Q: What does PBEsol give for rock salt CrN in Fm-3m (remark: not the ground state)?
A: The cell volume per atom is 8.3 A^3/atom.
In the lab, it shows a volume of 8.92 Å³/atom (diffraction).

Task: estimate the PBE result for Mg6S5Se in P3m1.
Answer: cell volume per atom 23.7 A^3/atom

Q: What does LDA give for Zr2GeSiO8 in I-4?
A: The cell volume per atom is 9.9 A^3/atom.

Task: estimate the PET-OMat-S+D3(BJ) (machine-learned potential) result for PbHgSe2 in P-6m2 (at 2 GPa).
Answer: cell volume per atom 31.8 A^3/atom

Task: estimate the r2SCAN result for NaGe2 in P-3m1.
Answer: cell volume per atom 23.3 A^3/atom

Task: estimate the r2SCAN result for TaTiPd2Si4 in Pm.
Answer: cell volume per atom 15.1 A^3/atom

Q: What does rigid-ion Morse (force field) give for Mg2ZnO3 in P-3m1 (-0.75% biaxial strain in the (0001) plane)?
A: The cell volume per atom is 9.3 A^3/atom.

Task: estimate the r2SCAN result for HgTe in P3221 (at 1 GPa).
Answer: cell volume per atom 31.1 A^3/atom
Experiment gives HgTe (F-43m) at ambient pressure a volume of 33.85 Å³/atom (diffraction).

Task: estimate the PBE result for W2CoNi in Pmmm (+2.25% biaxial strain in the (001) plane).
Answer: cell volume per atom 13.7 A^3/atom

Q: What does PBE give for rock salt CsCl?
A: The cell volume per atom is 44.2 A^3/atom.
Experiment gives it a volume of 43.24 Å³/atom (diffraction).

Task: estimate the GFN1-xTB (tight binding) result for ordered MoS1.5Se0.5 in P3m1 (remark: doubtful: it relaxed to a cell whose proportions differ from the given one's by over 8%).
Answer: cell volume per atom 18.5 A^3/atom

Task: estimate the PBEsol result for ordered K0.5Li0.5TaO3 in R3.
Answer: cell volume per atom 12.3 A^3/atom

Q: What does PBE+D3(BJ) give for AuTe2I in Pmma (+3% biaxial strain in the (010) plane)?
A: The cell volume per atom is 32.2 A^3/atom.
In experiments on unstrained AuTe2I (Pmma), the volume is 30.24 Å³/atom (diffraction).

Q: What does GFN1-xTB (tight binding) give for GeSi4C5 in Cm (at 12 GPa)?
A: The cell volume per atom is 10.9 A^3/atom.

Task: estimate the PBE+D3(BJ) result for ordered W0.75Mo0.25S0.75Se1.25 in P3m1 (-3% uniaxial strain along [11-20]).
Answer: cell volume per atom 18.5 A^3/atom

Q: What does PET-MAD-S 1.6 (machine-learned potential) give for skutterudite CoSb3?
A: The cell volume per atom is 23.2 A^3/atom.
In experiments on it, the volume is 23.05 Å³/atom (diffraction).

Task: estimate the PET-OMat-S+D3(BJ) (machine-learned potential) result for ordered Sc0.5In0.5N in P-4m2.
Answer: cell volume per atom 15.0 A^3/atom

Q: What does MACE-MPA-0 (machine-learned potential) give for CrNiAs in P-62m (-2.4% biaxial strain in the (0001) plane)?
A: The cell volume per atom is 13.1 A^3/atom.
In experiments on unstrained CrNiAs (P-62m), the volume is 13.09 Å³/atom (diffraction).

Q: What does LDA give for InS in C2/m?
A: The cell volume per atom is 21.9 A^3/atom.
When InS (Pnnm) is measured, the volume is 23.29 Å³/atom (diffraction).

Q: What does PBE give for Ge2N2O in C2/m?
A: The cell volume per atom is 10.6 A^3/atom.
In experiments on Ge2N2O (Cmc21), the volume is 13.68 Å³/atom (diffraction).

Task: estimate the PET-MAD-S 1.6 (machine-learned potential) result for HfWO5 in I4mm (at 3 GPa).
Answer: cell volume per atom 18.6 A^3/atom

Task: estimate the CHGNet 0.3.0 (machine-learned potential) result for Heusler LiAg2In in Fm-3m (-1% uniaxial strain along [111]).
Answer: cell volume per atom 18.4 A^3/atom
Measurements on unstrained LiAg2In (Fm-3m) find a volume of 17.72 Å³/atom (diffraction).

Task: estimate the r2SCAN result for TiN.
Answer: cell volume per atom 9.5 A^3/atom
In the lab, it shows a volume of 9.49 Å³/atom (diffraction).

Q: What does MACE-MPA-0 (machine-learned potential) give for VTaGe2 in R-3m?
A: The cell volume per atom is 16.6 A^3/atom.